Calculated properties

formula	space group	case	functional	remark	result	measured
tetragonal In2Fe6N	P4/mmm	-	HSE06 hybrid DFT	doubtful: the cells may be in different spin or electronic states, so their differences needn't come from the stated change	largest atomic spin magnetic moment 2.881 Bohr magnetons	-
LaMnO3	C2/m	-	r2SCAN meta-GGA	not the ground state	largest atomic spin magnetic moment 3.294 Bohr magnetons	LaMnO3 (Pnma): ordered moment = 3.7 μB (for Mn)
β-CrPO4	-	opposite spins on successive (110) layers	mBJ	-	largest atomic spin magnetic moment 2.752 Bohr magnetons	CrPO4 (β, CrVO4 type, Cmcm): ordered moment = 2.5 μB (for Cr, neutron diffraction)
DyPo	R-3m	-	HSE06 hybrid DFT	-	largest atomic spin magnetic moment 4.146 Bohr magnetons	-
monoclinic W2MnMgO8	P2	parallel spin configuration	PBEsol+U	doubtful: the cell isn't fully relaxed	largest atomic spin magnetic moment 4.587 Bohr magnetons	-
monoclinic CrAsS4	C2/m	C2/m starting geometry (form 1)	DFT-LDA	-	largest atomic spin magnetic moment 2.694 Bohr magnetons	-
orthorhombic Pd3FeB4	Pmm2	parallel spin configuration	MS-B86bl	-	largest atomic spin magnetic moment 1.823 Bohr magnetons	-
cubic InNi4BaO7	F-43m	parallel spin configuration	WC	-	largest atomic spin magnetic moment 1.552 Bohr magnetons	-
rhombohedral W2NiLa2Sr2O12	R-3m	-	DFT (PBEsol)	-	largest atomic spin magnetic moment 1.523 Bohr magnetons	W2NiLa2Sr2O12 (R-3): ordered moment = 1.84 μB (for Ni, 1.7 K, neutron powder diffraction)
NiRe2O8	P-3	spins up-up-down	HSE06 hybrid DFT	-	largest atomic spin magnetic moment 1.746 Bohr magnetons; magnetic energy difference E − E(FM start) 0.005 meV per Ni atom	-
NaLi2CrO4	I-42m	-	r2SCAN meta-GGA	-	largest atomic spin magnetic moment 0.973 Bohr magnetons	-
tetragonal Fe11TiHf8	I4/m	-	DFT (PBE)	-	largest atomic spin magnetic moment 2.920 Bohr magnetons	-
trigonal Pt2Hf2VS10	P-3m1	-	r²SCAN+rVV10	-	largest atomic spin magnetic moment 1.308 Bohr magnetons	-
orthorhombic FeRb2O4	Cmcm	magnetic ordering: ferromagnetic	MS2	-	largest atomic spin magnetic moment 1.167 Bohr magnetons	-
rhombohedral RhOsSr2O6	R-3	-	HSE06 hybrid DFT	-	largest atomic spin magnetic moment 2.078 Bohr magnetons	-
rhombohedral OsCsF6	R-3m	uniaxial strain ∥ [1-100]: +1%, transverse dimensions constant	OFR2	-	largest atomic spin magnetic moment 2.154 Bohr magnetons	-
trigonal VMnInH6	P312	-	r2SCAN meta-GGA	doubtful: the cell isn't fully relaxed	largest atomic spin magnetic moment 1.655 Bohr magnetons	-
perovskite FeTiO3	Pnma	-	r2SCAN meta-GGA	not the ground state	largest atomic spin magnetic moment 3.667 Bohr magnetons	FeTiO3 (ilmenite, R-3): ordered moment = 4 μB (for Fe)
tetragonal Al4Fe5Cr	P4/mmm	uniaxial strain ∥ [001]: +2.25%, transverse dimensions constant	DFT (PBEsol)	-	largest atomic spin magnetic moment 0.726 Bohr magnetons; uniaxial tensile stress (negative in compression) 6.346 GPa	-
trigonal TiCdInCl6	P312	-	optB86b-vdW	-	largest atomic spin magnetic moment 0.841 Bohr magnetons	-
orthorhombic NdSe3	Cmcm	cell parameters taken from NdTe3	HSE06+D3(BJ)	-	largest atomic spin magnetic moment 2.855 Bohr magnetons	-
rhombohedral CrAgTe2	R-3m	-	HSE06 hybrid DFT	-	largest atomic spin magnetic moment 3.384 Bohr magnetons	-
cubic CrCl3	Pm-3m	cell parameters taken from MoCl3	r2SCAN meta-GGA	-	largest atomic spin magnetic moment 2.894 Bohr magnetons	CrCl3 (R-3): ordered moment = 2.86 μB (for Cr, at 5.5 K, by neutron diffraction, on a single crystal)
MgNiSn2O6	R3	spins alternating (10-11) planes	r²SCAN50	-	largest atomic spin magnetic moment 1.843 Bohr magnetons; energy with respect to the ferromagnetically initialized state 0.74 meV per Ni atom	-
CaMnO3	Pm-3m	-	r²SCAN+rVV10	not the ground state	largest atomic spin magnetic moment 2.498 Bohr magnetons	CaMnO3 (perovskite, Pnma): ordered moment = 2.6 μB (for Mn, neutron diffraction)
rhombohedral V6CdPb2O18	R3m	-	r2SCAN meta-GGA	-	largest atomic spin magnetic moment 0.000 Bohr magnetons	-
monoclinic Fe3ScCa2O8	Cm	-	HSE06 hybrid DFT	-	largest atomic spin magnetic moment 4.125 Bohr magnetons	-
orthorhombic PdMnP	Pmmn	parallel spin configuration	MS-PBEl	-	largest atomic spin magnetic moment 2.032 Bohr magnetons	-
trigonal WMnSrO6	P312	-	DSH	-	largest atomic spin magnetic moment 3.283 Bohr magnetons	-
NiAg2Mn2O6	R3	-	SCAN0	-	largest atomic spin magnetic moment 2.981 Bohr magnetons	-
La2VNiO6	R-3	+1% biaxial strain in the (0001) plane, other dimensions held	r2SCAN meta-GGA	not the ground state	largest atomic spin magnetic moment 1.627 Bohr magnetons; strain energy Es 2.812 meV/atom; average in-plane normal stress (+ tensile, − compressive) 4.177 GPa	-
tetragonal VCs2F2I4	I4/mmm	-	HSE06 hybrid DFT	-	largest atomic spin magnetic moment 1.048 Bohr magnetons	-